Computed values

Ga4Sc2O9 [C2/m] by hybrid DFT (HSE06) => average volume per atom 11.4 Å³ per atom
TaZrBaKO6 [F-43m] by DFT (r2SCAN) => average volume per atom 13.8 Å³ per atom
BiRh2Sr5 [I4/mcm] by DFT (r2SCAN) => average volume per atom 32.5 Å³ per atom
Li15CuNi4P8O32 [P1] by r²SCAN+U => average volume per atom 10.8 Å³ per atom
HfN [P6_3/mmc] by DFT (r2SCAN) => average volume per atom 11.6 Å³ per atom [measured: HfN (Fm-3m): volume 11.53 Å³/atom (diffraction)]
Nb3TlO6 [R-3] by r²SCAN+rVV10 => average volume per atom 15.8 Å³ per atom
MoMn2N3 [P6_3/mmc] by DFT (r2SCAN) => average volume per atom 9.8 Å³ per atom
SO2 [Aea2] by DFT (r2SCAN) => average volume per atom 18.4 Å³ per atom [measured: volume 18.45 Å³/atom (143 K, diffraction)]
Ba21OSe6S8F12 [P-31m] by DFT (r2SCAN) => average volume per atom 28.4 Å³ per atom
Zn8SeS7 [Pm] by r²SCAN+rVV10 => average volume per atom 19.7 Å³ per atom
Pb2Hf2ScN2 [P-3m1] by DFT (r2SCAN) => average volume per atom 19.0 Å³ per atom
KBa6Sr8GdO32 [P1] by DFT (r2SCAN) => average volume per atom 15.4 Å³ per atom
Co5Pt4 [Cmcm] by DFT (r2SCAN) => average volume per atom 13.1 Å³ per atom
Sr10As2Se7 [P21/c] by DFT (r2SCAN) => average volume per atom 31.9 Å³ per atom
Ga12SbAs4P7 [Cm] by r²SCAN+rVV10 => average volume per atom 21.5 Å³ per atom
InCsS2 [C2/c] by hybrid DFT (HSE06) => average volume per atom 32.6 Å³ per atom